GGA-PBEsol gives SnSb [Fm-3m] (on the lattice of SnAs) a bulk modulus of 137 GPa.
PET-OMat-S (machine-learned potential) gives rock salt scandium arsenide a bulk modulus of 83 GPa.
GGA-PBEsol gives RuCuAg2 [P3m1] a bulk modulus of 170 GPa.
PET-OMAD-S (machine-learned potential) gives AlYN2 [P3m1] a bulk modulus of 126 GPa.
PET-OMAD-S (machine-learned potential) predicts that SnNaP [P63mc] has a bulk modulus of 30 GPa.
GGA-PBEsol gives Al2Hf [P6/mmm] a bulk modulus of 117 GPa.
GGA-PBEsol gives CdK4Sb2 [R-3m] a bulk modulus of 14 GPa.
PET-OMat-S (machine-learned potential) predicts that titanium orthosilicate [I-4m2] has a bulk modulus of 203 GPa.
PET-OMAD-S (machine-learned potential) predicts that L12 SnNi3 has a bulk modulus of 174 GPa.
r²SCAN gives ZrHfN2 [P4/mmm] a bulk modulus of 273 GPa.
MACE-MPA-0 (machine-learned potential) predicts that AlCuTi2 [P4/mmm] has a bulk modulus of 124 GPa.
In experiments on Ba (Im-3m), the bulk modulus is 10.3 GPa (bcc). PET-OMAD-S (machine-learned potential) predicts that barium [Im-3m] has a bulk modulus of 7 GPa.
When AlSb (F-43m) is measured, the bulk modulus is 58 GPa (zincblende). DFT-LDA predicts that aluminum antimonide has a bulk modulus of 56 GPa.
GGA-PBEsol gives Sr2PBr [R-3m] a bulk modulus of 33 GPa.
PET-OMAD-S (machine-learned potential) gives KZnP [P63/mmc] a bulk modulus of 38 GPa.
In the lab, unstrained AlAs (cubic, F-43m) shows a bulk modulus of 78 GPa. GGA-PBEsol predicts that aluminum arsenide (+1.5% biaxial strain in the (110) plane) has a bulk modulus of 66 GPa.
r²SCAN predicts that NbCo2Al [P4/mmm] has a bulk modulus of 209 GPa.
Experimentally, TiAl (γ, P4/mmm) at ambient pressure has a bulk modulus of 110 GPa (298 K). PET-OMAD-S (machine-learned potential) predicts that gamma-titanium aluminide (at 6 GPa) has a bulk modulus of 129 GPa.
In experiments on RbCl (Fm-3m), the bulk modulus is 15.58 GPa (298 K, isothermal). DFT-LDA gives rock salt rubidium chloride a bulk modulus of 22 GPa.
In the lab, AlP (F-43m) shows a bulk modulus of 95 GPa. PET-OMAD-S (machine-learned potential) predicts that zinc blende aluminum phosphide [F-43m] has a bulk modulus of 83 GPa.
In experiments on CuInTe2 (I-42d), the bulk modulus is 45 GPa (at room temperature). PET-OMAD-S (machine-learned potential) gives copper indium telluride [I-42d] a bulk modulus of 48 GPa.
GGA-PBEsol predicts that anti-CdCl2-type cesium oxide [R-3m] (at 1.5 GPa) has a bulk modulus of 21 GPa.
As measured, BPO4 (I-4) has a bulk modulus of 56 GPa (powder, high-pressure X-ray diffraction). GGA-PBEsol gives cristobalite-type BPO4 [I-4] (at 8 GPa) a bulk modulus of 88 GPa.
PET-OMat-S+D3(BJ) (machine-learned potential) predicts that GaAl2SbP2 [P3m1] has a bulk modulus of 68 GPa.
GGA-PBEsol gives Rb4I3F [Pm-3m] a bulk modulus of 12 GPa.
GGA-PBEsol gives ZnBeSeTe [R3m] a bulk modulus of 63 GPa.
PET-OMat-S (machine-learned potential) gives Nb3Al5 [P4/mmm] a bulk modulus of 136 GPa.
In the lab, NbN (hexagonal epsilon-NbN, P63/mmc) shows a bulk modulus of 373.3 GPa (ceramic, 300 K, ultrasonic interferometry). GGA-PBEsol predicts that delta′-niobium nitride has a bulk modulus of 342 GPa.
GGA-PBEsol predicts that AlGaN2 [P3m1] (-1% biaxial strain in the (11-20) plane) has a bulk modulus of 207 GPa.
GGA-PBEsol gives ZnHgSe2 [P3m1] a bulk modulus of 55 GPa.
r²SCAN predicts that Nb2TiCN2 [P-6m2] has a bulk modulus of 291 GPa.
Measurements on CaF2 (Fm-3m) at ambient pressure find a bulk modulus of 82.71 GPa (single crystal). PET-OMAD-S (machine-learned potential) gives α-calcium fluoride (at 8 GPa) a bulk modulus of 117 GPa.